First-principles data

When C10H12N2 (space group Cc, no. 9) (at 0.5 GPa) is calculated with HSE06+D3(BJ), the theoretical lowest direct band-gap energy E_dir is 3.861 eV.
When Mo4Te7Se (space group Cm, no. 8) (-1.2% biaxial strain in the (100) plane) is calculated with DFT-r2SCAN, the theoretical lowest direct band-gap energy E_dir is 1.001 eV.
We ran DD-PBE0 on Cs2TlAlCl6 (space group Fm-3m) (+0.75% biaxial strain in the (111) plane) and found that its theoretical lowest direct band-gap energy E_dir is 6.452 eV.
When K2CaCl4 (space group I4/mmm, no. 139) is calculated with DD-PBE0, the theoretical lowest direct band-gap energy E_dir is 8.232 eV.
When RbTlLi2Cd2Te4 (space group C222, no. 21) is calculated with DFT-HSE06, the theoretical lowest direct band-gap energy E_dir is 2.299 eV.
When GaBr2 (space group C2/m) is calculated with SOGGA11, the theoretical lowest direct band-gap energy E_dir is 3.082 eV.
When Ba2Lu2O5 (space group P4/mmm, no. 123) is calculated with DFT-HSE06, the theoretical lowest direct band-gap energy E_dir is 3.454 eV, the hole effective mass m_h* harmonically averaged over directions is 1.299 mₑ, the VRH shear modulus G is 26.20 GPa, the polycrystalline Young's modulus (Hill) is 72.48 GPa, the second-order elastic constant C11 is 149.4 GPa and the second-order elastic constant C12 is 145.5 GPa.
When InGa4Sb5 (space group Imm2) is calculated with revM06, the theoretical lowest direct band-gap energy E_dir is 1.715 eV.
We ran HSE06+D3(BJ) on C7H3AtN4 (space group P21, no. 4) (at 1.5 GPa) and found that its theoretical lowest direct band-gap energy E_dir is 3.059 eV and its hole effective mass m_h* harmonically averaged over directions is 1.008 mₑ.
When Al2BiSbO8 (space group Immm, no. 71) is calculated with DFT-HSE06, the theoretical lowest direct band-gap energy E_dir is 2.076 eV.
We ran rVV10 on C6H8I4Hg2N2 (space group P-1, no. 2) and found that its theoretical lowest direct band-gap energy E_dir is 1.921 eV.
When Cu2ZnSnS4 (space group I-42m) (+2.25% uniaxial strain along [110]) is calculated with DFT-HSE06, the theoretical lowest direct band-gap energy E_dir is 1.238 eV, the strain energy E_s is 2.432 meV atom⁻¹ and the uniaxial tensile stress (negative in compression) is 1.951 GPa.
When PtZrSe3Te (space group Pm) is calculated with DFT-HSE06 (remark: doubtful), the theoretical lowest direct band-gap energy E_dir is 0.374 eV.
When In2TeS4 (space group C2/m) is calculated with MN12-SX, the theoretical lowest direct band-gap energy E_dir is 1.992 eV.
We ran HISS+SOC on Ba4Sn2SO7 (space group C2/m, no. 12) and found that its theoretical lowest direct band-gap energy E_dir is 4.004 eV.
We ran DFT-PBEsol on ZnCdSeTe (space group P3m1) and found that its theoretical lowest direct band-gap energy E_dir is 0.661 eV.
We ran r2SCAN+rVV10 on PtSnSe3 (space group C2/m, no. 12) (+1.8% shear strain between [100] and [010]) and found that its theoretical lowest direct band-gap energy E_dir is 1.043 eV.
We ran HSE06+D3(BJ) on C22H12S2 (space group P1, no. 1) and found that its theoretical lowest direct band-gap energy E_dir is 1.797 eV and its hole effective mass m_h* harmonically averaged over directions is 1.948 mₑ.
We ran PBEsol+U on LiNbO3-type MgTiO3 (space group R3c, no. 161) (+2.25% uniaxial strain along [1-100], other dimensions held) and found that its theoretical lowest direct band-gap energy E_dir is 3.957 eV. Experiment gives unstrained MgTiO3 (geikielite, R-3) a band gap of 3.7 eV.
When Cs4Mg2Cd2Sb3As (space group Fmm2) (at 1.5 GPa) is calculated with PBE0-1/3, the theoretical lowest direct band-gap energy E_dir is 2.076 eV.
When β-acetonitrile (C2H3N) is calculated with HSE06+D3, the theoretical lowest direct band-gap energy E_dir is 8.419 eV and the hole effective mass m_h* harmonically averaged over directions is 2.042 mₑ.
We ran DFT-PBEsol on YInTa2O8 (space group P2) and found that its theoretical lowest direct band-gap energy E_dir is 3.619 eV.
When Si3ZrO8 (space group P-42m, no. 111) is calculated with evGW@r2SCAN, the theoretical lowest direct band-gap energy E_dir is 6.932 eV.
We ran DFT-r2SCAN on Cd2Hg3ZnS6 (space group Cm) (at 4 GPa) and found that its theoretical lowest direct band-gap energy E_dir is 0.750 eV.
When wurtzite-stannite Cu2CdSiS4 is calculated with revTPSS, the theoretical lowest direct band-gap energy E_dir is 1.135 eV. In the lab, it shows an optical gap of 2.52 eV (at an unstated temperature, by diffuse reflectance spectroscopy).
When SiP2O7 (space group P63/m) (+2% biaxial strain in the (0001) plane, other dimensions held) is calculated with DFT-PBEsol, the theoretical lowest direct band-gap energy E_dir is 5.741 eV.
We ran DFT-HSE06 on BaSe (space group P63/mmc, no. 194) and found that its theoretical lowest direct band-gap energy E_dir is 3.297 eV and its hole effective mass m_h* harmonically averaged over directions is 0.497 mₑ. In the lab, BaSe (NaCl structure, Fm-3m) shows a smallest direct gap of 3.66 eV (2 K, at X).
We ran DFT-HSE06 on CdAuF5 (space group P-1, no. 2) and found that its theoretical lowest direct band-gap energy E_dir is 4.552 eV, its VRH shear modulus G is 11.59 GPa, its polycrystalline Young's modulus (Hill) is 29.15 GPa, its VRH Poisson's ratio is 0.257, its longitudinal wave velocity of the polycrystalline aggregate is 2.546 km/s and its speed of sound (shear waves, polycrystal) is 1.456 km/s.
When C6H12N3OP (space group R3m, no. 160) (at 2 GPa) is calculated with HSE12s, the theoretical lowest direct band-gap energy E_dir is 5.779 eV and the hole effective mass m_h* harmonically averaged over directions is 1.819 mₑ.
When C6H2B2Cl2O4 (space group P-1, no. 2) (at 4 GPa) is calculated with DD-RSH-CAM, the theoretical lowest direct band-gap energy E_dir is 5.853 eV.
We ran GW (G0W0 from r2SCAN) on SiC (space group P3m1, no. 156) (+2% biaxial strain in the (11-20) plane, other dimensions held) and found that its theoretical lowest direct band-gap energy E_dir is 3.933 eV. When unstrained SiC (cubic, F-43m) is measured, the smallest direct gap is 6.0 eV (300 K).
We ran DFT-HSE06 on Hf2Ag2ZnF14 (space group C2/m) and found that its theoretical lowest direct band-gap energy E_dir is 1.387 eV.